Computed values

compound  space group  case  theory  V/N [Å³/atom]  experiment
YScAlN3  Imm2  +3.6% uniaxial strain along [001]  PET-OMat-S (machine-learned potential)  12.0  -
ordered PbZr$_{0.5}$Ti$_{0.5}$O$_3$  P4/mmm, no. 123  -  PBEsol  13.2  -
CuAu-ordered Ga$_{0.5}$Al$_{0.5}$N  P-4m2, no. 115  -  PBE  11.3  -
silicon dioxide  P2$_1$3, no. 198  -  BKS (force field)  14.1  volume 15.29 Å³/atom (diffraction)
AlSnSr  P6$_3$/mmc, no. 194  -  MACE-MPA-0 (machine-learned potential)  28.7  -
ordered Ga$_{1.5}$In$_{0.5}$O$_3$  Cm, no. 8  pressure: 7.5 GPa  GFN1-xTB (tight binding)  11.2  -
ordered Mg$_{0.25}$Cd$_{0.75}$O  Amm2, no. 38  -  PET-OMat-S (machine-learned potential)  16.5  -
24R-silicon carbide  R3m, no. 160  (0001)-plane biaxial strain: +2%  MEAM (force field)  10.7  unstrained SiC (24-layer polytype, R3m): volume 10.37 Å³/atom (diffraction)
NbMo3C2N2  Pmm2  -  PBEsol  10.2  -
InBN2  P-4m2  -  PET-OMat-S (machine-learned potential)  10.2  -
β-GaAlO3  C2/m  +1.2% biaxial strain in the (010) plane  MACE-MPA-0+D3(BJ) (machine-learned potential)  10.4  -
Pb2LaNbO6  Pmm2  -  r2SCAN+rVV10  17.0  -
CoCuNi$_2$  C2/m, no. 12  (001)-plane biaxial strain: +2%  PBEsol  10.8  -
cubic ruthenium ditelluride  -  -  PBE  23.2  volume 21.75 Å³/atom (diffraction)
SiGe  Pm  -1% uniaxial strain along [001]  GFN1-xTB (tight binding)  23.0  -
Cu3Ge  P-6m2  -1.5% biaxial strain in the (0001) plane  PBE  13.3  -